First-principles data

Calculations on Ca11SnO12F12 (P1, triclinic) with r²SCAN yield a volume per atom of 13.3 Å³/atom.
With r²SCAN, we obtain for ZnMgTe2 (P-4m2, tetragonal) a volume per atom of 31.1 Å³/atom.
With HSE, we obtain for Ga3ScN4 (Cm, monoclinic) a volume per atom of 12.1 Å³/atom.
Calculations on Pt7Ge (Fm-3m, cubic) with r²SCAN yield a volume per atom of 15.3 Å³/atom.
Calculations on Ge3P4 (P-43m) with r²SCAN yield a volume per atom of 20.4 Å³/atom.
Calculations on ZrMnO3 (R3c, rhombohedral) with HSE yield a volume per atom of 12.1 Å³/atom.
With r2SCAN+rVV10, we obtain for Hf7SiO16 (P1, triclinic) a volume per atom of 11.1 Å³/atom.
With r²SCAN, we obtain for Zr3C2 (C2/m, monoclinic) a volume per atom of 15.7 Å³/atom.
With r2SCAN+rVV10, we obtain for Pd2Se3 (Pmmn, orthorhombic) a volume per atom of 23.7 Å³/atom.
With r2SCANh, we obtain for Ti16Bi7SbO44 (P1, triclinic) a volume per atom of 12.1 Å³/atom.
With r²SCAN, we obtain for Bi2SeO10Te2 (C2/c, monoclinic) a volume per atom of 15.6 Å³/atom. Experiment gives it a volume of 14.83 Å³/atom (173 K, diffraction).
Calculations on P (C2/m) with r2SCAN+rVV10 yield a volume per atom of 25.9 Å³/atom. In the lab, P (Cmce) shows a volume of 19.03 Å³/atom (293 K, diffraction).
Calculations on Mn3FeCo4 (P4/mmm) with OFR2 yield a volume per atom of 11.2 Å³/atom.
Calculations on Si2Te (Cmcm) with r2SCANh yield a volume per atom of 26.6 Å³/atom.
Calculations on half-Heusler TiPdSn (F-43m) with r²SCAN yield a volume per atom of 19.6 Å³/atom.
With GGA-PBEsol, we obtain for Bi2AlIn (I-42d, tetragonal) a volume per atom of 34.8 Å³/atom.